Computed values

Compound & Space group & System & Method & Remark & Computed smallest direct gap [eV] & expt. \\
\hline
silver(I) metaphosphate (AgPO3) & R3m & - & GW (G₀W₀@PBE) & - & 3.936 & - \\
In2GaAlO6 & P-6m2 & +3% uniaxial strain along [0001], other dimensions held & HSE06@PBE & - & 3.212 & - \\
Ba2TiSnO6 & Fm-3m & - & hybrid DFT (HSE06) & - & 4.646 & - \\
Ba2SrSn3O9 & P4/mmm & - & HSEsol & - & 2.747 & - \\
Y2TaNbO8 & C2 & - & AM05 & - & 3.910 & - \\
LaScAl2O6 & P-3m1 & -0.5% biaxial strain in the (10-10) plane & PBE0 & - & 6.130 & - \\
Al2PAs & R3m & on the lattice of Ga2PAs & MS2 & - & 2.570 & - \\
YScAl2O6 & P21/c & - & PBE0+D3(BJ) & - & 5.722 & - \\
LiTaO3 & Pnma & - & HSE06@PBE & - & 4.333 & LiTaO3 (R3c): smallest direct gap = 4.9 eV (298 K) \\
Bi4SeTe5 & Cm & - & HSE06@PBE & doubtful: the step to a band edge, which was taken from another method's bands, may not hold here & 0.480 & - \\
GeSi3O8 & Immm & +1.5% shear strain between [010] and [001] & hybrid DFT (HSE06) & - & 5.430 & - \\
Ge4SSe2Te & Pm & - & DFT-LDA & - & 0.625 & - \\
InB3N2P2 & Pmm2 & - & r2SCAN0 & - & 2.131 & - \\
ilmenite-type magnesium metasilicate & - & - & DFT (PBE) & - & 6.000 & MgSiO3 (enstatite, Pbca): band gap = 8.8 eV (300 K, normal-incidence specular reflectance) \\
Ga3B3N5P & P-6m2 & - & HSE06@PBE & - & 0.529 & - \\
wurtzite AlN & P63mc & on the lattice of GaN & SCAN & - & 4.182 & unstrained AlN (2H, P63mc): band gap = 6.2 eV (300 K) \\
B4 magnesium monoxide & - & +5.4% shear strain between [1-100] and [0001] & PBE+D3(BJ)-ATM & - & 3.368 & unstrained MgO (magnesia, Fm-3m): band gap = 7.8 eV \\
cesium hexabromoselenate(IV) (Cs2SeBr6) & Fm-3m & - & DFT (PBE) & - & 2.103 & - \\
wurtzite gallium(III) antimonide & P63mc & - & DFT (PBEsol) & doubtful: the gap is so narrow that the bands may be crossed or inverted & 0.128 & GaSb (P63mc): band gap = 0.84 eV (nanostructure, monochromated valence EELS onset) \\
WMoS2Se2 & P-6m2 & +1% biaxial strain in the (0001) plane, other dimensions held & GFN1-xTB (tight binding) & doubtful: it relaxed to a cell whose proportions differ from the given one's by over 8% & 0.422 & WMoS2Se2 (alloy, P63/mmc): optical gap = 1.74 eV (nanostructure, UV-Vis absorbance) \\
α-quartz silicon(IV) oxide & P3221 & at 16 GPa & GW (G₀W₀@PBE) & - & 9.762 & SiO2 (P42/mnm) at ambient pressure: optical gap = 8.75 eV (single crystal, 290 K, optical absorption threshold) \\
Sc2GaN3 & P-3m1 & on the lattice of Sc2InN3 & hybrid DFT (HSE06) & - & 3.181 & - \\
Al4N3F3 & C2 & -1% biaxial strain in the (001) plane & HSE06@PBE & - & 4.567 & - \\
TiGeO4 & Cmmm & +1% biaxial strain in the (100) plane & PBE+U & - & 1.159 & - \\